{"formula": "LiTiSiO4", "sg": "Cmcm", "xc": "HSE", "largest atomic moment [μB]": 0.67, "magnetisation [T]": 0.00, "lead of parallel spins over the best other order [meV per magnetic atom]": -75}
{"formula": "Cs2BeTi3O8", "sg": "P21", "case": "(100) surface", "xc": "r²SCAN", "surface energy [J/m2]": 0.43}
{"formula": "Ti2CN", "sg": "P4/nmm", "case": "(001) face, slab: large", "xc": "BEEF-vdW, on RPBE's structures", "adsorption energy of H by BEEF-vdW [eV]": 0.64}
{"formula": "K17Na12", "sg": "I-43m", "xc": "r²SCAN", "density [g/cm³]": 0.92, "energy above competing phases [meV/atom]": 15, "cohesive energy [eV/atom]": 0.93, "states at Fermi level [per eV per atom]": 0.61}
{"formula": "TmYBi2", "sg": "P-3m1", "case": "(10-10) face", "xc": "r²SCAN", "adsorption energy of H by r2SCAN [eV]": -0.38, "adsorption energy of CO by r2SCAN [eV]": -0.93, "adsorption energy of H less that of CO by r2SCAN [eV]": 0.55}
{"formula": "K3BiSe3", "sg": "P213", "xc": "r²SCAN+rVV10", "bulk modulus [GPa]": 17}
{"formula": "Rb3GdSc2O6", "sg": "P6322", "xc": "r²SCAN", "shear modulus [GPa]": 55, "Young's modulus [GPa]": 139}
{"formula": "LaSI", "sg": "Pmmn", "case": "NM calculation", "xc": "r²SCAN+rVV10", "density [g/cm³]": 4.25, "cohesive energy [eV/atom]": 5.06, "expt.": "LaSI (orthorhombic, Pbca): density = 5.18 g/cm³ (X-ray density)"}
{"formula": "MgZn2Be2Te5", "sg": "C2", "xc": "r²SCAN", "magnetic moment [μB/atom]": 0.00}
{"formula": "TiVCo2SnBi", "sg": "I-4", "case": "NM calculation", "xc": "r²SCAN", "formation energy [eV/atom]": -0.16}
{"formula": "CsCaYTe3", "sg": "P21/m", "xc": "r²SCAN+rVV10", "bulk modulus [GPa]": 33}
{"formula": "HfZrIr2Sb2", "sg": "P-4m2", "case": "(113) surface", "xc": "r²SCAN", "surface energy [J/m2]": 1.92}
{"formula": "K4Cu2Te2S", "sg": "C2/c", "xc": "r²SCAN", "formation energy [eV/atom]": -0.89}
{"formula": "Cs2HfSe3", "sg": "Cmcm", "xc": "r²SCAN+rVV10", "volume [Å³/atom]": 36.4}
{"formula": "SiC", "sg": "R-3m", "xc": "r²SCAN", "volume [Å³/atom]": 10.5, "expt.": "SiC (27-layer polytype, R3m): volume = 10.34 Å³/atom (diffraction)"}
{"formula": "HgScHf2N2", "sg": "P63/mmc", "case": "(10-11) face", "xc": "r²SCAN", "surface energy [J/m2]": 1.76}
{"formula": "Ca5Ge2Po2", "sg": "I41/acd", "xc": "r²SCAN", "density [g/cm³]": 4.82, "energy above competing phases [meV/atom]": -22, "cohesive energy [eV/atom]": 3.66}
{"formula": "Y6RuTe2", "sg": "P-62m", "xc": "r²SCAN+rVV10", "volume [Å³/atom]": 26.6}
{"formula": "Ca7Ti8TcO24", "sg": "Pmm2", "xc": "r²SCAN", "magnetic moment [μB/atom]": 0.07}
{"formula": "Ta4C3N", "sg": "I4/mmm", "xc": "r²SCAN", "volume [Å³/atom]": 11.0}
{"formula": "InGa3Sb3As", "sg": "P3m1", "xc": "r²SCAN+rVV10", "formation energy [eV/atom]": -0.24}
{"formula": "Ca3V17O20", "sg": "R-3m", "case": "(01-15) face", "xc": "r²SCAN+U", "adsorption energy of CO on a metal or metalloid ion [eV]": -1.28}
{"formula": "BaRu2B2", "sg": "I4/mmm", "xc": "r²SCAN", "bulk modulus [GPa]": 97}
{"formula": "KCuP2S6", "sg": "I4/mcm", "case": "NM calculation", "xc": "r²SCAN", "volume [Å³/atom]": 28.2}
{"formula": "W2Pt2C", "sg": "P63/mmc", "case": "(0001) surface", "xc": "r²SCAN", "surface energy [J/m2]": 1.74}
{"formula": "NiCu35Ge4", "sg": "Pmm2", "xc": "GGA-PBEsol", "shear modulus [GPa]": 52, "Young's modulus [GPa]": 140}
{"formula": "half-Heusler NbRuSb", "sg": "F-43m", "xc": "r²SCAN+rVV10", "bulk modulus [GPa]": 187}
{"formula": "Be9Al22Si9As40", "sg": "P2", "case": "Ga replacing Si", "xc": "a hydrogen-like model (on r²SCAN's band mass)", "remark": "a hydrogen-like estimate", "Ga's acceptor level above the valence-band top [eV]": 0.07, "defect's deepest level, from the nearer band edge [eV]": 0.07}
{"formula": "Mg2SnSe4", "sg": "Cmmm", "xc": "r²SCAN+rVV10", "calculated band gap [eV]": 0.71}
{"formula": "Al5Si18C20PN4", "sg": "Pm", "xc": "r²SCAN", "bulk modulus [GPa]": 222}
{"formula": "Er10ZrCoNi7Bi11", "sg": "P1", "case": "(001) surface", "xc": "r²SCAN", "adsorption energy of whole CH4 in r2SCAN [eV]": -0.21}
{"formula": "CuAu7", "sg": "I4/mmm", "case": "(116) face", "xc": "r²SCAN", "work function [eV]": 5.10}